DFT results

Within DFT-PBE, Ni5CoAuMn (space group Pmmm) is found to have a near-Fermi-level density of states (DOS, window half-width ≈ 0.2 eV) of 1.118 states/eV per atom, a DOS spin polarization near EF of -37.10 % and a maximum local spin moment of 3.031 μ_B.
InAuSe2 (space group P3m1) was studied in DFT-PBEsol, where its near-Fermi-level density of states (DOS, window half-width ≈ 0.2 eV) equals 0.178 states/eV per atom.
Within SevenNet-0 (machine-learned potential), WTiB3 (space group Cmcm) is found to have an enthalpy of formation of -0.68 eV atom⁻¹.
Within AM05, CuNiCo2 (space group R3m) (+1.6% biaxial strain in the (10-10) plane) is found to have a magnetic moment per atom of 0.91 μB/atom.
Within DFT-PBEsol, TiSi2O6 (space group C222) (remark: doubtful) is found to have a cell parameter along the b axis of 9.434 Å.
potassium aurate (KAuO2) (space group Cmcm) was studied in DFT-PBE, where its volume per atom equals 20.6 Å³/atom. Experiment gives KAuO2 (Pmmm) a volume of 15.75 Å³/atom (diffraction).
Within DFT-PBEsol, Cu4CdZnSn2S8 (space group P-42m) (-0.5% biaxial strain in the (001) plane) is found to have a length of lattice vector a of 5.424 Å, a cell parameter along the c axis of 10.89 Å, a density of 4.797 g/cm3, a nearest-neighbor distance averaged over all atoms of 2.315 Å, a minimum first-shell coordination distance d_min of Sn of 2.443 Å and a maximum first-shell Sn–neighbour separation r_max of 2.444 Å.
ordered CoGe0.4Si0.6 (space group C2/m) (+1.5% biaxial strain in the (001) plane, other dimensions held) was studied in MACE-MPA-0 (machine-learned potential), where its energy relative to the unstrained structure equals 4.827 meV atom⁻¹ and its mean biaxial stress (tension positive) equals 4.240 GPa.
Within DFT-PBE, Ge3Sn (space group P-3m1) (-1.6% biaxial strain in the (0001) plane) is found to have an energy relative to the unstrained structure of 5.996 meV atom⁻¹ and a mean biaxial stress (tension positive) of -2.198 GPa.
Within GFN1-xTB (tight binding), 4H-SiC (space group P63mc) (+0.5% uniaxial strain along [0001]) is found to have a volume per atom of 11.3 Å³/atom. Experimentally, unstrained SiC (24-layer polytype, R3m) has a volume of 10.37 Å³/atom (diffraction).
AlGa2N3 (space group Cm) was studied in DFT-PBEsol, where its harmonic mean of the directional hole effective masses equals 0.615 m₀.
AlInScN3 (space group I4mm) (+2% uniaxial strain along [110], other dimensions held) was studied in rSCAN, where its calculated direct band gap equals 1.402 eV.